DFT results

According to M06-SX, Na2HfAs2 (P-3m1) has a computed minimum vertical band gap of 0.983 eV.

According to DFT (r2SCAN), rhombohedral BaSrF<sub>2</sub> (R-3m) (ε<sub>biax</sub> = -1.5% in the (0001) plane) has a computed band-gap energy of 0.00 eV.

According to PBEsol+D3, tetragonal LiCa<sub>2</sub>PO (P4/mmm) has a ΔE<sub>f</sub> of -2.00 eV/atom.

According to hybrid DFT (HSE06), monoclinic NiWO<sub>4</sub> (P2/c) ((100) biaxial strain, ε<sub>∥</sub> = +3%, ε<sub>⊥</sub> = 0) (remark: not the ground state) has a maximum site-projected spin moment of 1.779 Bohr magnetons, a strain energy of 22.73 meV atom⁻¹ and a mean in-plane stress (negative in compression) of 10.68 GPa. In experiments on NiWO4 (P2/c), the ordered moment is 2.25 μB (for Ni, by neutron diffraction, on a single crystal).

According to hybrid DFT (HSE06), Cd3HgS2Se2 (R3m) (+3% biaxial strain in the (10-10) plane, other dimensions held) has a wavenumber of the lowest-lying optical phonon at the Brillouin zone centre (negative if imaginary) of 26.44 cm⁻¹.

At the DFT-PBEsol level, tetragonal W<sub>5</sub>Mo<sub>4</sub> (I4/mmm) (ε<sub>biax</sub> = -1% in the (100) plane) (remark: without LO-TO splitting) shows a highest Γ-point phonon frequency of 257 cm⁻¹.

At the rVV10 level, monoclinic HfZrS<sub>2</sub>Se<sub>2</sub> (Cm) shows a wavenumber of the lowest-lying optical phonon at the Brillouin zone centre (negative if imaginary) of 56.65 cm⁻¹.

According to hybrid DFT (HSE06), orthorhombic Sc<sub>2</sub>GaP (Cmcm) (ε<sub>biax</sub> = +0.5% in the (001) plane) has a computed band-gap energy of 0.00 eV.

According to HISS, IrCoAl2 (Fm-3m) (on the lattice of IrRhAl2) has a magnetic moment per atom of 0.25 μB per atom.

At the PBEsol+DMFT level, tetragonal Zr<sub>2</sub>PdCu<sub>2</sub> (I4/mmm) shows a highest long-lived on-site d-electron moment in the paramagnetic (PM) phase of 0.021 Bohr magnetons, a largest instantaneous d-shell magnetic moment of 0.792 Bohr magnetons and a quasiparticle mass enhancement of 1.006.

At the DD-RSH-CAM level, tetragonal Li<sub>4</sub>OBr<sub>2</sub> (I4/mmm) shows a computed band-gap energy of 7.48 eV.

According to hybrid DFT (HSE06), orthorhombic Hg<sub>3</sub>ZnSeTe<sub>3</sub> (Pmm2) has an atomic volume of 32.1 Å³/atom.

At the DFT (LDA) level, GaSeI (P21/m) (remark: without LO-TO splitting) shows a highest Γ-point phonon frequency of 288 cm⁻¹.

According to SCAN+rVV10, orthorhombic Al<sub>3</sub>GaC<sub>2</sub>O<sub>2</sub> (Fmm2) has an atomic volume of 11.3 Å³/atom.

At the MACE-MPA-0 (machine-learned potential) level, hexagonal Nb<sub>4</sub>Ag<sub>3</sub> (P6/mmm) shows a wavenumber of the lowest-lying optical phonon at the Brillouin zone centre (negative if imaginary) of 65.35 cm⁻¹.

According to DFT-PBEsol, monoclinic Rb<sub>2</sub>TeSOF<sub>4</sub> (Cm) (remark: doubtful) has a directionally averaged hole effective mass (harmonic mean) of 6.690 m0.

According to DFT (LDA), orthorhombic In<sub>3</sub>Ga<sub>2</sub>P<sub>4</sub>As (Imm2) (ε<sub>biax</sub> = -1% in the (001) plane) has a computed band-gap energy of 0.33 eV.

At the HISS level, monoclinic In<sub>2</sub>Ga<sub>2</sub>AsP<sub>2</sub>Sb (P2) shows a computed minimum vertical band gap of 0.970 eV.

According to DFT (r2SCAN), TiNbO4 (Cmmm) has an atomic volume of 11.1 Å³/atom.

At the PBEsol+D3(BJ) level, Na2Ga2STe3 (P3m1) (remark: doubtful: it includes the strain energy of another functional's geometry) shows a ΔE<sub>f</sub> of -0.09 eV/atom.

According to DFT (r2SCAN), rhombohedral AlRhF<sub>6</sub> (R-3) (uniaxial strain ε = -3% along [1-100]) has a wavenumber of the lowest-lying optical phonon at the Brillouin zone centre (negative if imaginary) of 176.2 cm⁻¹, an average high-frequency dielectric constant of 2.715 and a mean long-wavelength refractive index of 1.648.

According to DFT-PBEsol, triclinic ZnCdPb<sub>2</sub>P<sub>3</sub>As (P1) has an atomic volume of 25.6 Å³/atom.

According to rVV10, monoclinic POF (P2<sub>1</sub>) (remark: without LO-TO splitting) has a highest Γ-point phonon frequency of 862 cm⁻¹.

According to DFT-PBEsol, tetragonal La<sub>2</sub>NbAsO<sub>8</sub> (I-4m2) has an atomic volume of 15.5 Å³/atom.